First-principles data

At the r2SCAN meta-GGA level, PbMn4Se2Te3 in #119 shows a density of 5.032 g/cm³, a mean distance to the nearest neighbour of 2.690 Å, a lattice constant a of 4.444 Å, a lattice constant c of 32.34 Å and a mean distance from the Mn site to its 4 nearest neighbours of 2.669 Å.
At the HSE06 hybrid DFT level, TiMo3S2Te6 in P3m1 (at 1.5 GPa) shows a density of states within about 0.4 eV of the Fermi level of 0.163 states/eV per atom.
According to r2SCAN+rVV10, Sn2As2Te5 in #164 (biaxial ε∥ = -0.5%, (0001) plane) has an energy relative to the unstrained cell of 0.387 meV/atom and a mean in-plane stress, positive in tension of -0.399 GPa.
At the r2SCAN meta-GGA level, Mn6CN2 in #162 (pressure: 5 GPa) (remark: doubtful) shows an orbital moment of the most magnetic element of 0.015 μB.
At the r2SCAN+D3(BJ) level, VSCl in #12 (-0.8% strain applied along the [010] axis) shows a lattice constant a of 11.89 Å, a lattice constant b of 3.216 Å, a lattice constant c of 5.720 Å, a density of 3.621 g/cm³, a mean distance to the nearest neighbour of 2.333 Å and a shortest distance from S to its first shell of neighbours of 2.272 Å.
According to DFT (PBEsol), YMnRh2 in #123 has a magnetic moment of 1.15 μB/atom.
According to DFT (PBEsol), V2Re7 in #164 (biaxial ε∥ = -2.4%, (0001) plane) has a volume of 13.9 Å³/atom.
At the DFT-LDA level, Sr2Ti2Sb2OF2 in #139 shows a density of states within about 0.2 eV of the Fermi level of 0.424 states/eV per atom.
At the DFT (PBEsol) level, ScAuAl in P-62c (-0.8% biaxial strain in the (10-10) plane) (remark: doubtful: the k-mesh, or the interpolation on it, may be too coarse) shows a lattice constant c of 7.377 Å, a shortest distance from Sc to its first shell of neighbours of 2.813 Å and a longest distance from Sc to its first shell of neighbours of 3.173 Å. Measurements on unstrained ScAuAl (P-62c) find a = 7.229, c = 7.242 Å (single crystal, 295 K, single-crystal X-ray diffraction).
At the DFT (PBEsol) level, La6Co2Pd in P-31c shows a density of states within about 0.4 eV of the Fermi level of 1.096 states/eV per atom, a shear modulus (Hill average) of 10.36 GPa, a Young's modulus (Hill average) of 27.07 GPa, a highest zone-centre vibration of the computed cell of 151.0 cm⁻¹, an energy relative to the P-31m order with 67% unlike pairs of -3.357 meV/atom and a Poisson's ratio (Hill average) of 0.307.
At the HSE06 hybrid DFT level, SrCu2O2 in #141 (biaxial ε∥ = +2%, (100) plane) shows a volume of 15.2 Å³/atom.
At the HSE06 hybrid DFT level, NaLiSc2S4 in #156 (pressure: 8 GPa) shows a volume of 17.2 Å³/atom.
According to r2SCAN meta-GGA, TlSbF6 in R-3m (started as C2/m) has an elastic constant C33 of 40.06 GPa, an elastic constant C44 of 4.09 GPa, an energy relative to the R-3m structure of -0.01 meV/atom, a Poisson's ratio (Hill average) of 0.341, a longitudinal speed of sound in a polycrystal of 2.505 km/s and a transverse speed of sound in a polycrystal of 1.230 km/s.
At the r2SCAN meta-GGA level, Al5CoPd3Pt in Pmm2 shows a volume of 13.7 Å³/atom.
At the PET-OMat-S (machine-learned potential) level, CoRh3Sb4S4 in #146 shows a formation energy of -0.51 eV/atom.
According to PET-OMat-S (machine-learned potential), SrAu2Ga2 in #129 has a volume of 22.2 Å³/atom.